Simulation summary

WC predicts that a (11-20)-oriented surface of rhombohedral InBP2 (space group R3m) (d_slab = 3.7 Å) has a surface energy of 0.29 J/m².
GGA-PBE gives tetragonal HfZrGeSiO8 (space group I-4) an energy of formation of -2.83 eV per atom.
DFT-LDA gives a (11-20)-oriented surface of hexagonal PtAu (space group P-6m2) (d_slab = 6.9 Å) a work function of 5.22 eV.
PBE+D3(BJ) predicts that a neutral F vacancy (1-fold site) in tetragonal BiF5 (space group I4/m) (24-atom supercell) has a mean outward shift of the defect site's first shell of neighbours of 0.409 Å and a largest shift of a host atom of 0.441 Å.
r²SCAN gives a substitutional Ga impurity at the Ge site (site 3 of 3) in rhombohedral Ge3Si5 (space group R3m) (site fraction 1/12) (remark: doubtful: it includes the strain energy of another functional's geometry) a substitution energy of 0.48 eV.
GGA-PBE predicts that a (001)-oriented surface of rock-salt ScN (d_slab = 13.6 Å) (remark: doubtful: the gap is so narrow that the bands may be crossed or inverted) has a calculated smallest direct gap of 0.017 eV. As measured, bulk ScN (rock-salt, Fm-3m) has a smallest direct gap of 2.1 eV.
r²SCAN gives a freestanding sheet of SnPt2S2Te2Se2 a mean distance to the nearest neighbour of 2.509 Å, a height between the outermost atoms of 3.248 Å, a lattice constant a of 6.519 Å, a lattice constant b of 11.32 Å, a mean distance from Se to its 3 nearest neighbours of 2.592 Å and a mean distance from Te to its 3 nearest neighbours of 2.748 Å.
GGA-PBE gives a (010)-oriented surface of orthorhombic TaNb2N3 (space group Amm2) (d_slab = 5.9 Å) a mean distance to the nearest neighbour of 2.119 Å, a distance between the film's outermost nuclei of 4.281 Å and a shortest distance between two atoms of 2.051 Å.
r2SCANh predicts that theta-Al2O3 has a calculated widest gap near the Fermi level of 6.173 eV and a calculated gap between filled and empty levels of 6.173 eV. In the lab, it shows a band gap of 7.4 eV (θ).
MEAM (force field) predicts that a (001)-oriented surface of orthorhombic Co2Cu3 (space group Immm) (d_slab = 18.4 Å) has a surface energy of 1.49 J/m².
DFT-LDA predicts that a (100)-oriented surface of monoclinic ZrSe2 (space group P21/c) (d_slab = 12.8 Å) has an ionization potential of 5.71 eV. Experimentally, ZrSe2 (P-3m1) has an ionisation energy of 6.12 eV (single crystal, (001) face, photoemission).
r2SCAN+rVV10 predicts that a freestanding sheet of trigonal MoSSe (space group P3m1) (3-layer) (remark: doubtful) has an ionization potential of 4.87 eV.